We ran r2SCAN+rVV10 on WMo3S8 [Pmm2] and found that its calculated smallest direct gap is 1.667 eV. When GeBr<sub>4</sub> [P-43m] (+3% biaxial strain in the (001) plane) is calculated with DFT (LDA), the volume is 33 Å³ per atom. Experimentally, unstrained GeBr4 (P21/c) has a volume of 34.68 Å³/atom (93 K, diffraction). When Co<sub>2</sub>NiSi<sub>6</sub> [I4/mmm] (+2% biaxial strain in the (001) plane, other dimensions held) is calculated with DFT-PBEsol, the density of states within about 0.2 eV of the Fermi level is 0.262 states/eV per atom, the energy relative to the unstrained cell is 12.07 meV/atom and the mean in-plane stress, positive in tension is 7.371 GPa. When CsLiNb<sub>2</sub>O<sub>6</sub> [R3m] is calculated with DFT-PBEsol (remark: doubtful: it includes the strain energy of another functional's geometry), the energy of formation is -2.4 eV per atom. When PdAu [R-3m] is calculated with TPSS (remark: doubtful), the density of states within about 0.2 eV of the Fermi level is 0.622 states/eV per atom. When CuZn<sub>2</sub>GaS<sub>4</sub> [I-42m] (-1.5% uniaxial strain along [001]) is calculated with r2SCANh, the calculated smallest direct gap is 2.549 eV. When Cu<sub>2</sub>ZnCrO<sub>4</sub> [C222<sub>1</sub>] is calculated with PBE+U, the volume is 14 Å³ per atom. We ran MACE-MPA-0 (machine-learned potential) on Pb3HfTi2O9 [Pm] (remark: without LO-TO splitting) and found that its top optical phonon is 808 cm⁻¹. We ran PET-OMat-S (machine-learned potential) on Au<sub>3</sub>AgIn [P3m1] (-2% biaxial strain in the (0001) plane) and found that its volume is 21 Å³ per atom. We ran RPBE on HfZr<sub>2</sub>O<sub>6</sub> [Immm] (at 16 GPa) and found that its calculated smallest direct gap is 3.931 eV. We ran DFT (r2SCAN) on SnSi<sub>2</sub> [I-4m2] (-0.8% biaxial strain in the (110) plane) and found that its volume is 24 Å³ per atom. We ran DFT-PBE on α-Ti [P63/mmc] and found that its density of states within about 0.2 eV of the Fermi level is 1.093 states/eV per atom and its mean Fermi velocity is 2.715 10⁵ m/s. We ran PET-OMAD-S (machine-learned potential) on Sc3InYN5 [I4mm] and found that its bulk modulus is 183 GPa. When BaSrTi<sub>2</sub>O<sub>6</sub> [P4mm] (+2.4% uniaxial strain along [100], other dimensions held) is calculated with r2SCAN+D3(BJ), the calculated band gap is 2.2 eV. Experimentally, BaSrTi2O6 (alloy, Pm-3m) has a band gap of 3.46 eV (film, optical absorption edge). When TaTi<sub>3</sub>Zn<sub>2</sub>Si<sub>2</sub> [Cmme] is calculated with PET-MAD-S 1.6 (machine-learned potential), the energy of formation is -0.4 eV per atom. We ran DFT-PBEsol on galena (PbS) [Fm-3m] and found that its shear modulus (Hill average) is 33.17 GPa, its Young's modulus (Hill average) is 84.10 GPa, its elastic constant C11 is 149.0 GPa, its elastic constant C12 is 15.96 GPa and its elastic constant C44 is 19.98 GPa. In experiments on it, the shear modulus is 27.9 GPa (isotropic average of measured elastic constants), the Young's modulus is 68.95 GPa (polycrystal, resonant ultrasound spectroscopy), the C11 is 127 GPa (rock salt, 300 K), the C12 is 29.8 GPa (galena, single crystal, 298 K) and the C44 is 25 GPa (single crystal). When ZnSiBi<sub>2</sub> [P3m1] is calculated with PET-MAD-S 1.6 (machine-learned potential), the shear modulus (Hill average) is 18.81 GPa, the Young's modulus (Hill average) is 49.11 GPa, the elastic constant C11 is 72.38 GPa, the elastic constant C12 is 38.12 GPa, the elastic constant C13 is 20.75 GPa and the elastic constant C33 is 75.44 GPa. When CrMnP2 [P-3m1] (on the lattice of CrMnAs2) is calculated with DFT-PBE, the mean distance to the nearest neighbour is 2.526 Å and the mean distance from the P site to its 6 nearest neighbours is 2.527 Å. When In<sub>3</sub>GaS<sub>6</sub> [R3] (+3% biaxial strain in the (0001) plane, other dimensions held) is calculated with HSEsol, the calculated smallest direct gap is 0.985 eV. When moncheite (PtTe<sub>2</sub>) is calculated with DFT (LDA), the density of states within about 0.2 eV of the Fermi level is 0.429 states/eV per atom. When cubic RbMgF<sub>3</sub> is calculated with r2SCAN+D4, the static permittivity is 6. We ran Tersoff (force field) on 2H-SiC [P63mc] (-1.5% uniaxial strain along [0001]) and found that its lowest optical phonon at the zone centre (negative if imaginary) is 339.8 cm⁻¹. When t-HfO<sub>2</sub> is calculated with B3LYP, the calculated band gap is 6.7 eV. As measured, HfO2 (phase not stated) has a band gap of 5.68 eV. We ran DFT-PBEsol on Ga<sub>3</sub>AlN<sub>4</sub> [P-43m] (+0.8% biaxial strain in the (001) plane) and found that its energy relative to the unstrained cell is 1.090 meV/atom and its mean in-plane stress, positive in tension is 2.028 GPa.